Computed values

At the DFT (r2SCAN) level, fluorite-type SiO₂ (Fm3̄m, no. 225) shows a calculated E_gap of 2.31 eV. In the lab, SiO2 (quartz, P3121) shows a band gap of 9.0 eV (approximate).

At the DFT (PBE) level, LuGa₂AlO₆ (R3, no. 146) (on the lattice of ScGa2AlO6) shows a directionally averaged hole effective mass (harmonic mean) of 2.014 m_e.

At the DFT (PBEsol) level, Al₈C₃N₄ (R3̄m, no. 166) shows an atomic volume of 11.0 Å³/atom. In experiments on Al8C3N4 (R-3m), the volume is 10.93 Å³/atom (diffraction).

According to DFT (PBE), Pt3Hg3Ga2 (Pm) has an E_f of -0.18 eV/atom.

According to DFT (LDA), ordered Si₀.₅Ge₀.₅ (Pmm2, no. 25) (+3% biaxial strain in the (001) plane) (remark: without LO-TO splitting) has a top zone-centre optical mode of 452 cm^-1. In the lab, Si0.5Ge0.5 (diamond-type random alloy, Fd-3m) shows a highest zone-centre phonon of 490 cm⁻¹ (film, 300 K, Raman scattering).

At the revPBE level, Pb₆S₅Se (P3̄m1, no. 164) (+4.5% biaxial strain in the (0001) plane, other dimensions held) shows a directionally averaged hole effective mass (harmonic mean) of 0.200 m_e.

According to RPBE, Fe₂PtNi (P2/m, no. 10) (-1.5% biaxial strain in the (001) plane) has an electronic DOS in a window of about ±0.2 eV centered on the Fermi energy of 0.822 states/eV per atom, a Fermi-surface average of vF of 3.295 10⁵ m/s, a degree of spin polarisation around EF of -58.23 % and a max. atomic spin moment ms of 2.847 μB.

At the Stillinger-Weber (force field) level, CdZn₃S₃Se (R3m, no. 160) shows a polycrystalline shear modulus in the Voigt-Reuss-Hill approximation of 37.03 GPa, a polycrystalline Young's modulus (Hill) of 96.59 GPa, an elastic stiffness c11 of 134.6 GPa, an elastic stiffness c12 of 58.09 GPa, an elastic stiffness c13 of 53.50 GPa and an elastic stiffness c33 of 141.0 GPa.

At the DFT (PBEsol) level, ordered Ta₀.₅Nb₀.₅N (P3̄m1, no. 164) (+2.4% biaxial strain in the (0001) plane) shows a calculated E_gap of 0.00 eV.

At the DFT (LDA) level, CuSnO₂ (P4mm, no. 99) shows an atomic volume of 14.9 Å³/atom.

According to DFT (LDA), AgBiSbI (R3m, no. 160) (remark: doubtful) has an elastic stiffness c44 of 12.08 GPa and a νH of 0.349.

At the DFT (PBE) level, Mn₂IrPd (P4/mmm, no. 123) (on the lattice of Mn2CoPd) shows a nearest-neighbor distance averaged over all atoms of 2.591 angstrom and a mean Ir-site bond distance (CN = 8) of 2.584 angstrom.

At the GW (G0W0@PBE) level, AlBP₂ (P3m1, no. 156) shows a calculated lowest direct bandgap of 2.086 eV.

According to DFT (PBEsol), Fe₂Co₃Pt₇Ni₂ (P4mm, no. 99) has an electronic DOS in a window of about ±0.4 eV centered on the Fermi energy of 1.143 states/eV per atom, a degree of spin polarisation around EF of -39.54 % and a max. atomic spin moment ms of 2.834 μB.

At the hybrid DFT (HSE06) level, a freestanding sheet of ordered In₀.₅Ga₀.₅Se (+4% biaxial strain in its plane) shows an ionisation energy of 6.28 eV.

At the DFT (r2SCAN) level, Ba3CrMnO6 (R-3c) shows a max. atomic spin moment ms of 4.090 μB.